DFT results

rhombohedral ZrNCl (R-3m)
functional: DFT-LDA
atomic volume: 16.4 Å³/atom
experiment: volume = 17.29 Å³/atom (diffraction)

FeB-type MnB (Pnma)
functional: PET-OMat-S (machine-learned potential)
atomic volume: 8.4 Å³/atom
experiment: volume = 8.59 Å³/atom (300 K, diffraction)

TiVO4 (I-4m2)
functional: PET-OMat-S (machine-learned potential)
atomic volume: 11.6 Å³/atom

cubic Ag (Fm-3m)
functional: GGA-PBEsol
atomic volume: 16.6 Å³/atom
experiment: volume = 16.87 Å³/atom (diffraction)

trigonal In2SeS (P3m1)
functional: PBE+D3(BJ)
atomic volume: 27.7 Å³/atom

diamond-cubic Ge
functional: AM05
atomic volume: 23.2 Å³/atom
experiment: volume = 22.64 Å³/atom (298 K, diffraction)

orthorhombic CaSb2 (Cmcm)
functional: MACE-MPA-0 (machine-learned potential)
atomic volume: 29.5 Å³/atom

PtSb2 (P-3m1)
functional: PET-MAD-S 1.6 (machine-learned potential)
atomic volume: 24.2 Å³/atom
experiment: PtSb2 (Pa-3): volume = 22.28 Å³/atom (diffraction)